{"compound": "monoclinic CuC5N3H4S", "space_group": "P21", "system": "at 4 gigapascals", "method": "r²SCAN+D3(BJ)", "remark": "doubtful", "harmonic mean of the directional hole effective masses [m0]": 1.521}
{"compound": "alpha-NaAlH4", "method": "PBEsol", "unit cell dimension a [angstrom]": 4.917, "cell parameter along the c axis [angstrom]": 10.75, "density [g cm⁻³]": 1.380, "mean NN distance [angstrom]": 1.760, "measured": "a = 5.021, c = 11.346 Å, density = 1.24 g/cm³ (298 K)"}
{"compound": "monoclinic Ga1 N3 Y2", "space_group": "Cm", "method": "PET-OMAD-S (machine-learned potential)", "bulk modulus [GPa]": 129}
{"compound": "Au4PbSnP4", "space_group": "Amm2", "method": "PET-OMat-S (machine-learned potential)", "atomic volume [A^3/atom]": 21.4}
{"compound": "rhombohedral N2 Si1 Zn1", "space_group": "R3m", "system": "at 6 gigapascals", "method": "PBE+D3(BJ)", "remark": "doubtful", "relative permittivity ε_r (electronic contribution, averaged over directions)": 5.792}
{"compound": "monoclinic Al2 Ga1 In1 O6", "space_group": "Cm", "system": "-1% isotropic strain within the (001) plane", "method": "PBE", "unit cell dimension a [angstrom]": 12.13, "cell length b [angstrom]": 3.024, "cell parameter along the c axis [angstrom]": 6.107, "density [g cm⁻³]": 5.135, "mean NN distance [angstrom]": 1.889, "smallest first-neighbour distance of aluminum [angstrom]": 1.784}
{"compound": "ordered W0.5Mo0.5Se2", "system": "two-dimensional crystal, biaxial strain ε_∥ = +1%", "method": "SCAN", "CBM effective mass [m0]": 0.39}
{"compound": "rutile GeO2", "space_group": "P42/mnm", "system": "started as Pnnm", "method": "MACE-MPA-0 (machine-learned potential)", "E_form [eV per atom]": -1.78, "measured": "formation enthalpy = -580.1 kJ/mol (298.15 K)"}
{"compound": "α-MgCl2", "system": "at 2 gigapascals", "method": "MACE-MPA-0+D3(BJ) (machine-learned potential)", "atomic volume [A^3/atom]": 20.6, "measured": "MgCl2 (R-3m) at ambient pressure: volume = 21.88 Å³/atom (diffraction)"}
{"compound": "bcc Ru", "method": "LDA", "atomic volume [A^3/atom]": 13.5, "measured": "Ru (P63/mmc): volume = 13.55 Å³/atom (diffraction)"}
{"compound": "orthorhombic As1 B1 Ga1 N1", "space_group": "Pmn21", "method": "r2SCAN", "density [g cm⁻³]": 5.558, "mean NN distance [angstrom]": 1.796, "unit cell dimension a [angstrom]": 3.293, "cell length b [angstrom]": 5.650, "cell parameter along the c axis [angstrom]": 5.443, "mean distance between the arsenic site and the 3 closest atoms [angstrom]": 2.078}
{"compound": "MnFe6Co", "space_group": "P4/mmm", "system": "P4/mmm order with 100% unlike pairs", "method": "r²SCAN+rVV10", "magnetization M [μB per atom]": 2.65}
{"compound": "trigonal Al3 Ga2 N6 Y1", "space_group": "P3m1", "method": "MACE-MPA-0 (machine-learned potential)", "remark": "without LO-TO splitting", "maximum zone-center phonon frequency (no LO-TO splitting) [1/cm]": 707}
{"compound": "tetragonal Co2 Fe2 Ni3", "space_group": "I4mm", "method": "EAM (force field)", "remark": "without LO-TO splitting", "maximum zone-center phonon frequency (no LO-TO splitting) [1/cm]": 304}
{"compound": "monoclinic Al4 As2 P1 Sb1", "space_group": "Pm", "method": "PBEsol", "smallest first-neighbour distance of arsenic [angstrom]": 2.451, "longest center-to-vertex distance in the As coordination polyhedron [angstrom]": 2.508}
{"compound": "β-BiF3", "system": "-1.5% isotropic strain within the (001) plane", "method": "PBE", "computed lowest direct bandgap [eV]": 4.601}
{"compound": "Al1 N1", "system": "+1.5% isotropic strain within the (0001) plane", "method": "r2SCAN", "lowest zone-centre optic mode frequency (negative when imaginary) [1/cm]": 254.8, "relative permittivity ε_r (electronic contribution, averaged over directions)": 4.236, "isotropically averaged refractive index n(λ → ∞)": 2.058, "birefringence n_∥ − n_⊥ relative to the optic axis": 0.039, "measured": "unstrained Al1 N1 (P63mc): electronic permittivity = 4.6, refractive index = 2.15 (at 413.3 nm)"}
{"compound": "ZrHfNbN3", "space_group": "Imm2", "method": "MACE-MPA-0 (machine-learned potential)", "bulk modulus [GPa]": 270}
{"compound": "rhombohedral Ag2 Nb1 O6 Ta1", "space_group": "R-3", "method": "MACE-MPA-0+D3(BJ) (machine-learned potential)", "bulk modulus [GPa]": 180}
{"compound": "cubic perovskite SrSnO3", "method": "PET-OMat-S (machine-learned potential)", "remark": "without LO-TO splitting", "maximum zone-center phonon frequency (no LO-TO splitting) [1/cm]": 654}
{"compound": "rhombohedral C1 Ge1 Si2", "space_group": "R3m", "method": "PBEsol", "N(E) within ~0.2 eV of E_F [states/eV per atom]": 0.185}
{"compound": "trigonal C1 Mo2 N3 Ti2", "space_group": "P3m1", "method": "optB88-vdW", "remark": "doubtful", "N(E) within ~0.2 eV of E_F [states/eV per atom]": 0.612, "spin polarization around the Fermi energy [%]": -12.45, "maximum site-projected spin moment [Bohr magnetons]": 0.493}
{"compound": "trigonal Co1 Ni2 Si6", "space_group": "P-3m1", "method": "PBE", "unit cell dimension a [angstrom]": 3.821, "cell parameter along the c axis [angstrom]": 9.334, "density [g cm⁻³]": 4.853, "mean NN distance [angstrom]": 2.315}
{"compound": "monoclinic Mg1 O6 Sr2 Te1", "space_group": "C2/m", "method": "SevenNet-0+D3(BJ) (machine-learned potential)", "E_form [eV per atom]": -2.48}